Simulation summary

Formula & Symmetry & System & Functional & Remark & Result & experiment \\
\hline
La$_{5}$Ta$_{2}$O$_{12}$ & C2/m, monoclinic & - & HISS+SOC & doubtful: a missing or small moment may come from starting with too little spin, or none & density of states within about 0.4 eV of the Fermi energy 0.074 states/eV per atom & - \\
ordered Mo$_{2}$Si$_{0.75}$Ge$_{0.25}$ & P422, tetragonal & - & HSE06 & - & ΔH$_{f}$ -0.2 eV atom⁻¹ & - \\
B4N3As & P3m1 & +2.4% biaxial strain in the (0001) plane & PBEsol & - & density of states within about 0.2 eV of the Fermi energy 0.163 states/eV per atom; elastic strain energy 6.758 meV per atom; average in-plane normal stress (+ tensile, − compressive) 8.997 GPa & - \\
KYIn$_{2}$I$_{3}$Cl$_{3}$ & P1, triclinic & - & r2SCAN+rVV10 & - & cell volume per atom 37 Å^3/atom & - \\
SrCaAuAs & F-43m & - & MACE-MPA-0 (machine-learned potential) & - & G$_{Hill}$ 18.07 GPa; Hill-averaged Young's modulus 47.07 GPa; elastic modulus C$_{11}$ 87.36 GPa; elastic modulus C$_{12}$ 15.83 GPa; elastic modulus C$_{44}$ 11.01 GPa; Poisson's ratio (Voigt–Reuss–Hill average) 0.302 & - \\
AgTlSiSe$_{4}$ & I$\bar{4}$, tetragonal & - & r2SCAN+SOC & - & m$_{e}$* 0.17 m₀ & - \\
HfMo5Ge2 & P-4m2 & - & r2SCAN & - & phonon-limited in-plane resistivity ρ$_{ab}$ at 300 K 25.93 μΩ·cm; c-axis electron-phonon resistivity at 300 K 42.12 μΩ·cm; electron-phonon interaction constant lambda 0.511; average distance an electron travels between collisions at 300 K 4.693 nm & - \\
BaSrPtI & P2$_{1}$/m, monoclinic & - & optB86b-vdW & - & computed energy band gap 0.0 eV & - \\
NiGe & P4/nmm, tetragonal & (110) biaxial strain, ε$_{∥}$ = -4.5%, ε$_{⊥}$ = 0 & rVV10 & - & density of states within about 0.2 eV of the Fermi energy 0.334 states/eV per atom; average band velocity magnitude at E$_{F}$ 5.519 10⁵ m/s; elastic strain energy 67.89 meV per atom; average in-plane normal stress (+ tensile, − compressive) -20.25 GPa & - \\
A15 Cr$_{3}$Pt & - & - & SCAN & - & cell volume per atom 12 Å^3/atom & volume 13.08 Å³/atom (diffraction) \\
La$_{6}$Pb$_{3}$O$_{2}$ & I4/mmm, tetragonal & cell parameters taken from La$_{6}$Sn$_{3}$O$_{2}$ & r2SCAN & - & avg. NN distance r$_{NN}$ 2.715 Å; average Pb-site bond length (first coordination sphere) 3.440 Å & - \\
Pd$_{2}$AuCu & P4/mmm, tetragonal & - & PET-OMat-S (machine-learned potential) & without LO-TO splitting & highest Γ-point phonon frequency 201 1/cm & - \\